Calculated properties

[r2SCAN] strontium tellurite (P2_13): theoretical band-gap energy = 4.4 eV
[r2SCAN] TaBiBa2O6 (I4/m): theoretical band-gap energy = 3.0 eV; vs expt.: TaBiBa2O6 (R-3): band gap 3.2 eV (film, 40 nm, optical absorption)
[HSE06] AuPS4 (P4_2/mcm): theoretical band-gap energy = 2.0 eV
[r2SCAN] Au3Y (Pmmn): theoretical band-gap energy = 0.0 eV